Calculated properties

GGA-PBEsol gives a (101) film of SrNi4Sn2 (about 8 Å thick) a near-Fermi-level density of states (DOS, window half-width ≈ 0.2 eV) of 0.763 states/eV per atom.
HSE gives the (010) surface of TaWMo2 in Imm2 (6.7 Å film) a vacuum work function of 4.8 eV.
GGA-PBEsol gives trigonal Cu2CaS2 in P-3m1 a computed Eg^dir of 1.176 eV.
PBEsol+D3 gives triclinic Zn3Hg12Cd6Te19I2 in P1 (two solute atoms far from each other) (remark: doubtful: it includes the strain energy of another functional's geometry) a pair interaction energy (negative = attractive) of 0.153 eV.
r²SCAN gives tetragonal Cu3Ba2Se2O2 in I4/mmm a near-Fermi-level density of states (DOS, window half-width ≈ 0.2 eV) of 0.257 states/eV per atom, a polycrystalline shear modulus in the Voigt-Reuss-Hill approximation of 37.09 GPa, a Young's modulus (Voigt–Reuss–Hill average) of 94.27 GPa, a single-crystal elastic constant C11 of 136.8 GPa, a single-crystal elastic constant C12 of 53.69 GPa and a single-crystal elastic constant C13 of 41.38 GPa.
SCAN predicts that a neutral missing Al atom in cubic AlRhRuSi in F-43m (cell size N_atoms = 32) has a near-Fermi-level density of states (DOS, window half-width ≈ 0.4 eV) of 0.140 states/eV per atom.
r²SCAN predicts that Y3MnAlPS6 in P1 (far pair) (remark: not the ground state) has an a-axis lattice constant of 6.168 Å, a b of 9.631 Å, a unit cell dimension c of 9.644 Å and a shortest P···P pair distance d_min of 4.861 Å.
HSE gives a neutral interstitial H atom in orthorhombic Al3Au2RhZrHf2 in Amm2 (cell size N_atoms = 36) a near-Fermi-level density of states (DOS, window half-width ≈ 0.4 eV) of 0.352 states/eV per atom.
r²SCAN gives a neutral missing Sc atom (11-fold site) in trigonal Sn2Sc6Ge in P31m (cell size N_atoms = 27) a near-Fermi-level density of states (DOS, window half-width ≈ 0.4 eV) of 1.161 states/eV per atom.
r²SCAN gives a neutral O interstitial in orthorhombic VTi3O8 in Immm (vs. pure elements, 36 atoms/cell) (remark: doubtful: it includes the strain energy of another functional's geometry) a formation energy of 1.6 eV.
LDA gives a neutral S-on-Se antisite (site 3 of 7) in trigonal Pt3Sn2S3Se7 in P3m1 (cell size N_atoms = 45) a near-Fermi-level density of states (DOS, window half-width ≈ 0.4 eV) of 0.149 states/eV per atom.
r²SCAN predicts that a neutral interstitial O atom in monoclinic Fr2Se3 in Cc (cell size N_atoms = 30) has a maximum host-atom displacement of 0.211 Å.
HSE predicts that a 2D sheet of trigonal Al2Ni2Se5 in P-3m1 (2L) (remark: not the ground state; doubtful) has a near-Fermi-level density of states (DOS, window half-width ≈ 0.2 eV) of 0.301 states/eV per atom.
HSE predicts that Se replacing As in orthorhombic AlNa3As2 in Ibam (on 1 of 16 sublattice sites) (remark: doubtful: the moment doesn't fit the electron count, so bands are partly filled on this k-mesh) has a computed largest gap near EF of 1.378 eV, a computed energy gap between occupied and unoccupied states of 0.000 eV, a net spin magnetisation per cell of 0.749 μB and a largest local spin magnetic moment μ_spin of 0.037 μB.
evGW0@PBEsol gives Hg replacing Zn (site 1 of 2) in orthorhombic ordered Mg0.4Cd0.2Zn0.4O in Imm2 (on 1 of 10 sublattice sites) a computed largest gap near EF of 1.896 eV and a computed energy gap between occupied and unoccupied states of 1.896 eV.
LDA+SOC predicts that tetragonal ZrScP2 in P4/mmm (remark: doubtful: it includes the strain energy of another functional's geometry) has an E_form of -1.5 eV/atom.
PBEsol+DMFT predicts that the (111) facet of cubic Co3Cr in Pm-3m (8.0 Å slab) has a highest long-lived on-site d-electron moment in the paramagnetic (PM) phase of 1.217 μB, a largest unscreened (instantaneous) d-shell local moment of 2.534 μB and a quasiparticle mass renormalization of 1.824.
HSE gives a neutral missing Te atom (site 2 of 3) in trigonal ordered CdS0.5Te0.5 in P3m1 (vs. pure elements, 36 atoms/cell) (remark: doubtful: two programs disagree under PBEsol) a formation energy of 2.3 eV.
r²SCAN gives the (110) facet of tetragonal Fe3Ta2Zr in P4/mmm (8.6 Å slab) a total magnetic moment per atom of 0.5 μB/atom.
DD-r2SCANH gives Bi replacing Ti (5-fold site) in monoclinic Ti2HfGeO8 in Cm (on 1 of 6 sublattice sites) (remark: doubtful) a computed largest gap near EF of 1.923 eV.
LDA gives a 2D sheet of monoclinic YClBr2 in C2/m (1 layer thick) an IP of 7.9 eV.
r²SCAN gives Cd substituting for Ge in beta-MoGe2 in I4/mmm (25% Cd) a near-Fermi-level density of states (DOS, window half-width ≈ 0.4 eV) of 0.543 states/eV per atom.
Measurements on bulk U2Rh2In (P4/mbm) find a band gap of 0 eV (a metal, no gap). r²SCAN predicts that the (100) surface of U2Rh2In in P4/mbm (11.3 Å film) has a computed E_gap of 0.0 eV.
N12 predicts that a 2D sheet of ordered W0.5Mo0.5S1.5Se0.5 (remark: doubtful) has an IP of 5.7 eV.